Calculated properties

dimanganese boride [#70], (100)-plane biaxial strain: +1.5% | PBEsol | volume 8.7 Å³/atom; vs measured: unstrained Mn2B (I4/mcm): volume 9.29 Å³/atom (diffraction)
NbSbO5 [P4/nmm], on the lattice of NbVO5 | PBEsol | elastic constant C33 142.5 GPa | elastic constant C44 41.29 GPa | Poisson's ratio (Hill average) 0.380 | longitudinal speed of sound in a polycrystal 5.761 km/s | transverse speed of sound in a polycrystal 2.535 km/s | elastic Debye temperature 359.9 K